When BaTa2Se2S4 (space group Cm) (at 1 GPa) is calculated with MS-B86bl, the directionally averaged hole effective mass (harmonic mean) is 0.497 mₑ. We ran EAM (force field) on orthorhombic Ta3Pd (space group Cmmm, No. 65) (at 8 GPa) (remark: doubtful: it relaxed to a cell whose proportions differ from the given one's by over 8%) and found that its bulk elastic modulus is 212 GPa. We ran PBEsol on hexagonal TeSe (space group P6_3mc, No. 186) and found that its atomic volume is 42 Å³ per atom. When triclinic C12H16NiO2S8 (space group P-1, No. 2) is calculated with HSE06+D3(BJ), the atomic volume is 12 Å³ per atom. In experiments on it, the volume is 12.35 Å³/atom (150 K, diffraction).